DFT results

DFT-PBEsol predicts that HfNiGe (space group F4̄3m) has a D_calc of 10.64 g cm⁻³, an average nearest-neighbor distance of 2.504 Å, an a of 5.783 Å and an average distance from the Hf site to its 4 nearest neighbors of 2.504 Å.
DFT-PBEsol gives a two-dimensional (2D) nanosheet of antimony telluride (Sb₂Te₃) a m_e* of 0.09 m_0.
PBE+rVV10L gives CrFeZnAl (space group P4mm) a magnetic moment per atom of 1.20 μB/atom.
DFT-PBE predicts that MoGeSi (space group Cmcm) (+2.25% shear strain between [100] and [010]) has a calculated VBM–CBM gap of 0.00 eV.
vdW-DF-cx predicts that tetragonal BaTiO3 (space group P4mm) has a V/N of 12.7 Å³ per atom. In experiments on it, the volume is 12.85 Å³/atom (diffraction).
AM05 gives TaMn₃Zn₄ (space group Cmmm) (+1.5% biaxial strain in the (100) plane) a mean density of states in a window of roughly ±0.2 eV centred on E_F of 0.640 states/eV per atom, an electron spin polarization in an energy window around E_F of -19.84 % and a largest single-site spin moment (m_max) of 2.956 Bohr magnetons.
DFT-PBE gives GaAlAsSb (space group R3m) a formation enthalpy of -0.28 eV per atom.
PBE+D3(BJ) predicts that aluminum oxychloride (AlOCl) (space group Pmmn) (-1% uniaxial strain along [100]) has a frequency of the lowest Γ-point optical mode (negative values denote imaginary frequencies) of 121.8 cm⁻¹.
PET-OMat-S (machine-learned potential) predicts that WSiC₂ (space group P3m1) (+1.5% biaxial strain in the (0001) plane) has a V/N of 12.0 Å³ per atom.
DFT-PBE gives 2H-barium manganite (space group P6₃/mmc) a largest single-site spin moment (m_max) of 2.809 Bohr magnetons. Experiment gives BaMnO3 (P63/mmc) an ordered moment of 1.31 μB (for Mn, 1.7 K, neutron powder diffraction).
DFT-PBEsol gives Sn₂GeSi₅ (space group Cm) a frequency of the lowest Γ-point optical mode (negative values denote imaginary frequencies) of 28.30 cm⁻¹.
WC gives BSbO4 (space group I-4) a V/N of 13.2 Å³ per atom.
rev-vdW-DF2 predicts that bismuth oxysulfide (Bi₂O₂S) (space group R3m) has a V/N of 19.3 Å³ per atom.
r2SCAN+D3(BJ) predicts that SrZn₂As₂ (space group P3̄m1) has a calculated min. direct gap of 0.783 eV.
r2SCAN+rVV10 gives GaAl2P3 (space group Imm2) a V/N of 20.3 Å³ per atom.
DFT-r2SCAN predicts that YSc₂In₂N₅ (space group Cmcm) has a m_e* of 0.32 m_0.